DFT results

CaMn2Sb2 (P-3m1) by DFT-PBEsol => min. optical phonon freq. at Γ (imag. as negative) 62.24 cm-1
silver(I) nitrate (R$\bar{3}$c) by DFT-PBEsol => cell volume per atom 12.7 Å^3/atom; vs measured: AgNO3 (Pbca): volume = 12.97 Å³/atom (diffraction)
Ru$_6$Ir (P$\bar{3}$m1), at 6 GPa by DFT (r2SCAN) => cell volume per atom 13.4 Å^3/atom
molybdic oxide, isolated sheet, both in-plane lattice constants changed by +1.5% by DFT (LDA) => computed minimum direct energy gap 2.737 eV
ordered W$_{0.5}$Mo$_{0.5}$Co$_3$ (P$\bar{6}$m2), at 10 GPa by DFT-PBE => DOS near E$_F$ (about ±0.2 eV) 0.773 states/eV per atom, electron spin polarization in an energy window around E$_F$ -1.83 %, largest local spin magnetic moment μ$_{spin}$ 0.301 μ_B
hcp vanadium by DFT (LDA) => min. optical phonon freq. at Γ (imag. as negative) -126.1 cm-1
stannite CZGSe (I$\bar{4}$2m) by DFT-PBEsol => cell volume per atom 21.5 Å^3/atom; vs measured: volume = 21.73 Å³/atom (diffraction)
WS2 (P63/mmc), +3.6% biaxial strain in the (0001) plane by PBE+D3(BJ) => lattice parameter a 3.266 angstrom, unit cell dimension c 11.99 angstrom, mass per unit volume 7.433 g/cc, average distance from each atom to its closest neighbor 2.433 angstrom, shortest bond length from W to its first coordination sphere 2.433 angstrom, d$_{max}$ from W to its first coordination shell 2.433 angstrom; vs measured: unstrained WS2 (2H, P63/mmc): a = 3.154 Å; unstrained WS2 (C7, P63/mmc): density = 7.5 g/cm³